First-principles data

[PET-OMAD-S (machine-learned potential)] ilmenite-type lithium metaniobate, at 8 GPa (remark: without LO-TO splitting): highest zone-center phonon frequency = 778 cm⁻¹ [observed: LiNbO3 (R-3) at ambient pressure: highest zone-centre phonon = 738 cm⁻¹ (powder, Raman scattering)]
[GGA-PBE] MoSeTe, two-dimensional crystal, +0.5% biaxial strain in its plane (remark: without LO-TO splitting): highest zone-center phonon frequency = 314 cm⁻¹
[AM05] rock-salt YP [Fm-3m] (remark: without LO-TO splitting): highest zone-center phonon frequency = 255 cm⁻¹
[modified Tersoff (force field)] hexagonal diamond elemental silicon, -1% uniaxial strain along [1-100] (remark: without LO-TO splitting): highest zone-center phonon frequency = 630 cm⁻¹ [observed: unstrained Si (4-layer polytype, P63/mmc): highest zone-centre phonon = 516 cm⁻¹ (powder, Raman at room temperature)]
[GFN1-xTB (tight binding)] WMo₃S₆Se₂ [Cm] (remark: doubtful: it relaxed to a cell whose proportions differ from the given one's by over 8%; without LO-TO splitting): highest zone-center phonon frequency = 414 cm⁻¹
[Vashishta (force field)] high quartz (silicon(IV) oxide), -3% biaxial strain in the (10-10) plane (remark: without LO-TO splitting): highest zone-center phonon frequency = 675 cm⁻¹ [observed: unstrained SiO2 (rutile (stishovite), P42/mnm): highest zone-centre phonon = 967 cm⁻¹ (Raman scattering)]
[GFN1-xTB (tight binding)] Ga3Al2As5 [R3m] (remark: without LO-TO splitting): highest zone-center phonon frequency = 347 cm⁻¹
[MACE-MPA-0 (machine-learned potential)] B2 nickel monoaluminide, at 1.5 GPa (remark: without LO-TO splitting): highest zone-center phonon frequency = 281 cm⁻¹
[GGA-PBEsol] Nb2C [P-3m1], +1.6% biaxial strain in the (0001) plane (remark: without LO-TO splitting): highest zone-center phonon frequency = 612 cm⁻¹
[PET-OMat-S (machine-learned potential)] PtNi3Sn4 [R3m] (remark: without LO-TO splitting): highest zone-center phonon frequency = 203 cm⁻¹
[GGA-PBEsol] SrAl₂HfO₆ [R32] (remark: without LO-TO splitting): highest zone-center phonon frequency = 781 cm⁻¹
[GGA-PBEsol] HfSiGe2 [P-4m2] (remark: without LO-TO splitting): highest zone-center phonon frequency = 328 cm⁻¹